DFT results

DFT-r2SCAN run on PdEuSi (space group P213, cubic) finished: ΔEf = -0.85 eV/atom
DFT-r2SCAN run on Nd2O2Te (space group I4/mmm, tetragonal) finished: ΔEf = -3.19 eV/atom
DFT-r2SCAN run on Al3Ag7Li2 (space group I4/mmm, tetragonal) finished: ΔEf = -0.15 eV/atom
r2SCAN+rVV10 run on MoBeCa2N4 (space group I-4, tetragonal) finished: ΔEf = -1.07 eV/atom
DFT-r2SCAN run on TaAgCs2Se4 (space group C2, monoclinic) finished: ΔEf = -1.15 eV/atom
DFT-r2SCAN run on ThRaO3 (space group Pnma, orthorhombic) finished: ΔEf = -3.56 eV/atom
r2SCAN+U run on MgVSi2O6 (space group R3) finished: ΔEf = -2.83 eV/atom
r2SCAN+rVV10 run on Pb3SnSb2Te4 (space group R-3m) finished: ΔEf = -0.30 eV/atom
DFT-r2SCAN run on NiK2F5 (space group P4/mmm, tetragonal) finished: ΔEf = -2.61 eV/atom
DFT-r2SCAN run on FeTiF6 (space group R-3) finished: ΔEf = -3.21 eV/atom
r2SCAN+U run on CoFe2TcO6 (space group R32) finished: ΔEf = -1.62 eV/atom
DFT-PBE run on AlMnLu (space group P4122, tetragonal) finished: ΔEf = -0.29 eV/atom
DFT-r2SCAN run on Co2NaO4 (space group C2/m, monoclinic) finished: ΔEf = -1.44 eV/atom
r2SCAN+rVV10 run on cotunnite-type SnCl2 finished: ΔEf = -1.22 eV/atom; vs experimental value: formation enthalpy -325.1 kJ/mol (298 K, tabulated standard enthalpy of formation)
r2SCAN+rVV10 run on LuOF (space group R-3m) finished: ΔEf = -4.19 eV/atom
DFT-r2SCAN run on Ac2Ge2F (space group Cmcm, orthorhombic) finished: ΔEf = -1.74 eV/atom